Calculated properties

crystal & symmetry & system & theory & remark & total magnetic moment per atom [μB per atom] & experiment \\
\hline
Fr2MoOCl5 & I4mm, No. 107 & - & PBEsol+SOC & - & 0.11 & - \\
Mn3Ir & Pm-3m, No. 221 & (111) surface, thickness t = 8.2 Å & PBEsol & doubtful: the cells may be in different spin or electronic states, so their differences needn't come from the stated change & 0.09 & - \\
Co8Al & I4/mmm, No. 139 & - & r2SCAN & - & 1.54 & - \\
Co5CuGa4 & P4/mmm, No. 123 & (101) surface, thickness t = 11.1 Å & PBEsol & - & 0.19 & - \\
Fe2Te & P-3m1, No. 164 & - & rVV10 & - & 1.21 & - \\
Fe3Ni & R-3m, No. 166 & (0001) surface, thickness t = 6.5 Å & HISS & - & 2.46 & - \\
SrCuNiF6 & C2, No. 5 & - & HISS & - & 0.33 & - \\
VFe2Pt3 & P4/mmm & - & PBEsol & - & 1.02 & - \\
CaCoSb2 & P4/nmm & - & PBEsol & - & 0.13 & - \\
Ni7Li3Cu2 & Pmm2, No. 25 & - & PBEsol & - & 0.20 & - \\
MnAgIn2S4 & I-42m, No. 121 & - & vdW-DF2 & - & 0.52 & - \\
NbCrTe5 & P2_1/m, No. 11 & - & HSE06 & - & 0.42 & - \\
CrBO4 & I-4 & - & WC & - & 0.17 & - \\
LaUW2B8 & Amm2, No. 38 & - & HSE06 & - & 0.14 & - \\
TaCrAlC & P6_3mc, No. 186 & (10-10) surface, thickness t = 5.1 Å & r2SCAN & - & 0.61 & - \\
EuAl2Ge2 & P-3m1, No. 164 & - & HSE12 & - & 1.40 & saturation moment per atom 1.4 μB (trigonal CaAl2Si2-type, single crystal, 2 K, isothermal magnetization) \\